DFT results

## AgHS (Aem2), +1.5% biaxial strain in the (100) plane
rVV10 results
mean atomic volume: 19 Å3/atom

## ordered Ga₂.₅Al₀.₅NP₂ (P3m1), +0.8% (11-20) biaxial strain
r2SCAN results
remark: without LO-TO splitting
highest-frequency Γ mode without LO–TO splitting: 631 cm-1

## Mo₂VRh (P4/mmm)
HSE06 results
remark: doubtful: it includes the strain energy of another functional's geometry
E_form: 0.0 eV per atom

## Y₃C₂ (P-3m1)
MS-B86bl results
calculated band-gap energy: 0.0 eV

## Hf₂MoIn (P4/mmm)
PBEsol results
B0: 134 GPa

## VNbMoP₃ (R3)
PBEsol results
B0: 206 GPa

## CaGaAlSe₂S₂ (P2₁)
PET-OMat-S (machine-learned potential) results
B0: 47 GPa

## ordered K₂Si₀.₅Ge₀.₅P₂ (I222), [001] axis strained uniaxially by -1%
HISS results
calculated direct band gap: 2.563 eV

## ordered In₀.₂Ga₀.₄Al₀.₄Sb (Imm2)
PBEsol results
mean atomic volume: 30 Å3/atom

## Rh2O3(II)-type gallium oxide, +2% equibiaxial strain in (100), other strain components zero
PBEsol results
frequency of the lowest Γ-point optical mode (negative values denote imaginary frequencies): 122.0 cm-1
mean electronic dielectric constant ε∞: 4.879
polarization-averaged long-wavelength refractive index: 2.209
observed: unstrained Ga2O3 (C2/m): electronic permittivity 3.7 (square of refractive index); unstrained Ga2O3 (β, C2/m): refractive index 1.9 (approximate, near infrared)

## LiHfRhSi (F-43m)
TM results
calculated band-gap energy: 1.7 eV

## TaAl (P2₁/m)
r2SCAN results
ρ(300 K): 25 μΩ·cm
observed: TaAl (phase not stated): resistivity 27 μΩ cm

## rock-salt SrO (Fm-3m)
r2SCAN results
orientation-averaged phonon thermal conductivity at 300 K: 14.14 W/m-K
average lattice thermal conductivity of the isotopically pure crystal at 300 K: 14.19 W/m-K
observed: thermal conductivity 10 W/(m K) (300 K)

## Tl7InS4 (P3m1)
SCAN+rVV10 results
harmonic average of the effective mass of holes over crystal directions: 0.426 m0
enthalpy of mixing ΔH_mix from the P-3m1 end members In₂S and Tl₂S: -4.944 meV/atom

## silica (Cc)
PBEsol results
B0: 18 GPa
observed: SiO2 (amorphous): bulk modulus 36 GPa

## NaLiCoSnO₄ (P2/m)
HSE06 results
remark: doubtful: the cell and its end members may not have kept one structure
enthalpy of mixing ΔH_mix from the P2/m end members Na₂CoSnO₄ and Li₂CoSnO₄: 35.16 meV/atom

## MgGa₂Se₃Te (P1), [010] axis strained uniaxially by +0.75%
vdW-DF2 results
elastic strain energy: 0.169 meV/atom
applied uniaxial stress (σ > 0 for tension): 0.238 GPa

## ScMoV₄ (F-43m)
PBEsol results
remark: without LO-TO splitting
highest-frequency Γ mode without LO–TO splitting: 332 cm-1

## Y2InGaN4 (Amm2)
r2SCAN results
harmonic average of the effective mass of holes over crystal directions: 1.719 m0
highest Gamma-point phonon wavenumber of the calculated cell: 597.6 cm-1

## ordered Mg₀.₅Cd₀.₂₅Zn₀.₂₅O (R-3m), pressurized to 10 GPa
HSE06+BSE results
n(589 nm) with excitonic effects: 1.995

## BeCdGe₂As₄ (I-4), [001] axis strained uniaxially by +2%
HSE06 results
calculated band-gap energy: 1.0 eV

## K2NaI2Br (Immm)
vdW-DF results
calculated band-gap energy: 4.1 eV

## ordered Sc₀.₅In₀.₅N (I4₁/amd)
PET-OMAD-S (machine-learned potential) results
stiffness matrix element C44: 130.9 GPa
Poisson's ratio νH in the Hill approximation: 0.247
polycrystalline longitudinal sound velocity: 7.032 km/s
S-wave velocity of the polycrystalline material: 4.074 km/s
Debye temperature derived from elastic moduli: 589.6 K

## PbBe₄SSe₄ (I-4m2), lattice parameters set to CdBe₄SSe₄ values
r2SCAN results
frequency of the lowest Γ-point optical mode (negative values denote imaginary frequencies): -27.08 cm-1

## BaTeSe2 (P4mm), +2% biaxial strain in the (001) plane
BEEF-vdW results
elastic strain energy: 9.402 meV/atom
avg. in-plane stress (+ = tension): 2.211 GPa

## In6P5Sb (P3m1)
rev-vdW-DF2 results
remark: doubtful: it includes the strain energy of another functional's geometry
E_form: -0.1 eV per atom

## BiSbGeO₅ (Cm)
HSE06 results
calculated band-gap energy: 3.5 eV

## In3AlP3As (Amm2), +2.4% biaxial strain in the (010) plane, other dimensions held
DD-RSH-CAM results
calculated direct band gap: 1.266 eV

## IrSnTe₄ (C2/m), [001] axis strained uniaxially by +4.5%
LDA results
D(E) averaged from about 0.2 eV below to about 0.2 eV above EF: 0.452 states/eV per atom
elastic strain energy: 14.04 meV/atom
applied uniaxial stress (σ > 0 for tension): 3.528 GPa

## Ta₃Fe₃Ni₃Al₂Ga (Imm2)
PBEsol results
E_form: -0.4 eV per atom

## ordered HgS₀.₂Te₀.₈ (R3m)
PET-MAD-S 1.6 (machine-learned potential) results
mean atomic volume: 34 Å3/atom

## La₃Au₃SbP₂H₃ (R3)
HSEsol results
calculated band-gap energy: 0.4 eV